Calculated properties

With a Pourbaix diagram (r²SCAN+U, with tabulated energies of ions and oxides), we obtain for YMoO3 (Pnma, no. 62) (pH: 7) a driving force to decompose in water at pH 7 and 1.23 V of 0.69 eV per atom, a share of its atoms other than O and H that dissolve or leave as gas at pH 7 and 1.23 V of 100 % and a volume of the solids with oxygen that it turns into at pH 7 and 1.23 V, over its own of 0.0.